Computed values

| compound | space group | case | method | remark | result | expt. |
|---|---|---|---|---|---|---|
| CuSc3O | Cmcm | at 4.5 GPa | DFT (r2SCAN) | - | unit-cell parameter a 3.260 Å; unit cell dimension b 11.14 Å; lattice constant c 8.562 Å; crystal density 4.581 g/cc; ⟨dNN⟩ 2.322 Å; shortest Cu–X distance (X in the first shell) 2.666 Å | - |
| C6H8B2Te4 | P-1 | at 1 GPa | HSE06+D3 | - | unit-cell parameter a 4.375 Å; unit cell dimension b 6.771 Å; lattice constant c 10.96 Å; crystal density 3.275 g/cc; ⟨dNN⟩ 1.394 Å; shortest Te–X distance (X in the first shell) 1.660 Å | - |
| MgCd3Se3Te | Pmm2 | -0.5% biaxial strain in the (001) plane | DFT (r2SCAN) | - | unit-cell parameter a 4.041 Å; unit cell dimension b 5.722 Å; lattice constant c 8.189 Å; crystal density 6.367 g/cc; ⟨dNN⟩ 2.811 Å; shortest Cd–X distance (X in the first shell) 2.828 Å | - |
| Cr2Nb2CN2 | Imm2 | - | DFT (r2SCAN) | - | unit-cell parameter a 4.242 Å; unit cell dimension b 4.326 Å; lattice constant c 8.466 Å; crystal density 7.050 g/cc; ⟨dNN⟩ 2.088 Å | - |
| Ti2Zr2O | P4/mmm | -1.6% biaxial strain in the (110) plane | DFT (r2SCAN) | - | unit-cell parameter a 4.518 Å; lattice constant c 4.016 Å; crystal density 5.962 g/cc; ⟨dNN⟩ 2.311 Å; shortest Zr–X distance (X in the first shell) 2.259 Å; longest Zr–X distance (X = first-shell neighbor) 2.259 Å | - |
| cubic MnKCl3 | - | -2% biaxial strain in the (111) plane | hybrid DFT (HSE06) | - | unit-cell parameter a 5.004 Å; crystal density 2.659 g/cc; ⟨dNN⟩ 2.700 Å; shortest Cl–X distance (X in the first shell) 2.502 Å; longest Cl–X distance (X = first-shell neighbor) 2.502 Å; strain perpendicular to the (111) plane 1.777 % | unstrained MnKCl3 (tetragonal perovskite): density 2.67 g/cm³ (flotation in toluene) |
| Al10Pt2WMoNb2 | Fmm2 | at 10 GPa | DFT (r2SCAN) | - | unit-cell parameter a 7.285 Å; unit cell dimension b 7.431 Å; lattice constant c 17.08 Å; crystal density 8.086 g/cc; ⟨dNN⟩ 2.607 Å; shortest W–X distance (X in the first shell) 2.613 Å | - |
| Sn4Mn4YLa2 | Immm | - | DFT (r2SCAN) | not the ground state | unit-cell parameter a 4.700 Å; unit cell dimension b 7.374 Å; lattice constant c 15.34 Å; crystal density 6.632 g/cc; ⟨dNN⟩ 2.906 Å; shortest Y–X distance (X in the first shell) 3.205 Å | - |
| TiCoSi | Pnma | - | DFT (r2SCAN) | - | unit-cell parameter a 6.099 Å; unit cell dimension b 3.693 Å; lattice constant c 6.821 Å; crystal density 5.832 g/cc; ⟨dNN⟩ 2.380 Å; shortest Co–X distance (X in the first shell) 2.268 Å | a = 6.1 Å (powder, Guinier X-ray diffraction, on the paper's own axes) |
| Ga3BAs4 | Cm | - | DFT (r2SCAN) | - | unit-cell parameter a 12.77 Å; unit cell dimension b 3.845 Å; lattice constant c 6.708 Å; crystal density 5.312 g/cc; ⟨dNN⟩ 2.270 Å; lattice angle β of the conventional cell 99.55 ° | - |
| CmPd3 | Pm-3m | - | DFT-PBEsol | - | unit-cell parameter a 4.088 Å; crystal density 13.77 g/cc; ⟨dNN⟩ 2.891 Å | - |
| Hg2Cd4S3Se3 | P3m1 | +1.6% biaxial strain in the (0001) plane | hybrid DFT (HSE06) | - | unit-cell parameter a 4.334 Å; lattice constant c 20.61 Å; crystal density 5.864 g/cc; ⟨dNN⟩ 2.600 Å; shortest S–X distance (X in the first shell) 2.557 Å; longest S–X distance (X = first-shell neighbor) 2.614 Å | - |